According to GGA-PBE, MnFeSn4 (I422) has a net magnetization of 0.66 Bohr magnetons per atom.
According to GGA-PBE, hexagonal BaVSe3 (P6_3/mmc) ((0001) biaxial strain, ε = +2%) (remark: doubtful: the k-mesh, or the interpolation on it, may be too coarse) has a net magnetization of 0.16 Bohr magnetons per atom.
At the WC level, rutile VO2 (P42/mnm) (spins alternating (110) planes) shows a net magnetization of 0.00 Bohr magnetons per atom.
At the HSE level, Mn2OTe (P3m1) shows a net magnetization of 2.34 Bohr magnetons per atom.
According to PBE+U, Gd3Co6Sn5 (Immm) has a net magnetization of 1.25 Bohr magnetons per atom.
According to GGA-PBE, CdCr2O4 (Fd-3m) (keeping the CoCr2O4 lattice) has a net magnetization of 0.86 Bohr magnetons per atom.
At the LDA level, CoAgAl2 (P4/mmm) (+1% uniaxial deformation along [001]) shows a net magnetization of 0.08 Bohr magnetons per atom.
According to PBE+U, Ag2CoSnO4 (Pc) has a net magnetization of 0.00 Bohr magnetons per atom.
At the GGA-PBEsol level, ThCo3 (R-3m) shows a net magnetization of 0.15 Bohr magnetons per atom.
According to r²SCAN, CoNi3 (Cmmm) ((001) biaxial strain, ε = +2%) has a net magnetization of 1.01 Bohr magnetons per atom. Measurements on unstrained Co0.25Ni0.75 (alloy, Fm-3m) find a saturation moment per atom of 0.89 μB.
According to GGA-PBE, Mn3GaN (Pm-3m) has a net magnetization of 0.55 Bohr magnetons per atom.
At the r²SCAN level, Ca2TiRuO6 (Fm-3m) shows a net magnetization of 0.20 Bohr magnetons per atom.
According to r²SCAN, Re2O4Cl5 (P1) ((001) biaxial strain, ε = +0.75%) has a net magnetization of 0.09 Bohr magnetons per atom.
According to GGA-PBE, InMnO3 (P6_3/mmc) (keeping the InCoO3 lattice) has a net magnetization of 0.74 Bohr magnetons per atom.
According to r²SCAN, CoFe (R-3m) has a net magnetization of 2.20 Bohr magnetons per atom. When Fe0.5Co0.5 (Pm-3m) is measured, the saturation moment per atom is 2.42 μB (magnetization).
At the LDA level, MnFe2Ni (P4mm) (remark: doubtful) shows a net magnetization of 0.65 Bohr magnetons per atom.